Simulation summary

| Crystal | Space group | System | Theory | Remark | Result | measured |
|---|---|---|---|---|---|---|
| monoclinic Ti2FeSbO8 | C2/m, no. 12 | - | r2SCAN+U | - | density 5.15 g/cm³; energy above competing phases 5 meV/atom | - |
| rhombohedral Ga6In3Cu37Si6(01-12) surface | R3m, no. 160 | - | r2SCAN | - | surface energy 1.2 J/m2 | - |
| orthorhombic Zn3Ag(010) surface | Pmm2, no. 25 | - | r2SCAN | - | surface energy 0.9 J/m2 | - |
| orthorhombic SiO4Se(010) surface | Pna2_1, no. 33 | - | r2SCAN+rVV10 | - | surface energy 0.6 J/m2 | - |
| Cu3VSeS3 | R3m | - | r2SCAN+rVV10 | - | volume 20 Å³/atom | - |
| orthorhombic bismuth titanate (Bi4Ti3O12) | Aea2, no. 41 | - | r2SCANh | without LO-TO splitting | highest zone-center phonon frequency 865 cm-1 | - |
| rhombohedral Au3Pt9Zr9Y3Sb14As2 | R3, no. 146 | - | r2SCAN | - | energy above competing phases 116 meV/atom | - |
| BaAgP3 | R-3m | (11-23) surface | LDA | perhaps lowered by a distortion | surface energy 0.4 J/m2 | - |
| tetragonal AlAuS2(100) surface | I-42d, no. 122 | - | r2SCAN | perhaps lowered by a distortion | surface energy 0.3 J/m2 | - |
| orthorhombic Cr2V2SiB6 | Cmmm, no. 65 | - | anisotropic Eliashberg theory in r2SCAN | - | superconducting temperature by anisotropic Eliashberg theory in r2SCAN 0.0 K | - |
| rhombohedral Hf3Lu4CaN8 | R-3m, no. 166 | - | r2SCAN | - | width of the clear window above the lowest plasmon 0.66 eV; width of the hyperbolic range of photon energy 0.00 eV; chroma C* 28; lightness L* 35; redness a* -3; yellowness b* -28 | - |
| LiYF4 | I41/a | temperature: 300 | Boltzmann equation in PET-MAD, on a structure that the potential relaxed and DFT didn't | - | share of the lattice thermal conductivity that is tunnelling between modes at 300 K by the Boltzmann equation in a learned potential 9.00 %; share of the heat-carrying phonons' scattering that is by four-phonon collisions at 300 K by the Boltzmann equation in a learned potential 6.0 %; free path beyond which half of the heat is carried at 300 K by the Boltzmann equation in a learned potential 26.5 nm; lattice thermal conductivity along a at 300 K by the Boltzmann equation in a learned potential 5.27 W/(m K); lattice thermal conductivity along b at 300 K by the Boltzmann equation in a learned potential 5.27 W/(m K); lattice thermal conductivity along c at 300 K by the Boltzmann equation in a learned potential 6.53 W/(m K) | thermal conductivity = 7.2 W/(m K) (single crystal, in the basal plane), thermal conductivity = 7.2 W/(m K) (along c, 300 K) |
| Cs3In5Cl12 | Im-3m | (310) surface | r2SCAN+rVV10 | perhaps lowered by a distortion | surface energy 0.1 J/m2 | - |
| trigonal HfGaN2 | P3m1, no. 156 | - | r2SCAN+rVV10 | - | volume 12 Å³/atom | - |
| tetragonal Cu2Co2Ti3Sb4 | P-4m2, no. 115 | - | r2SCAN | - | formation energy -0.4 eV/atom | - |
| CsAgSe | P63/mmc | (21-30) surface | r2SCAN+rVV10 | - | surface energy 0.4 J/m2 | - |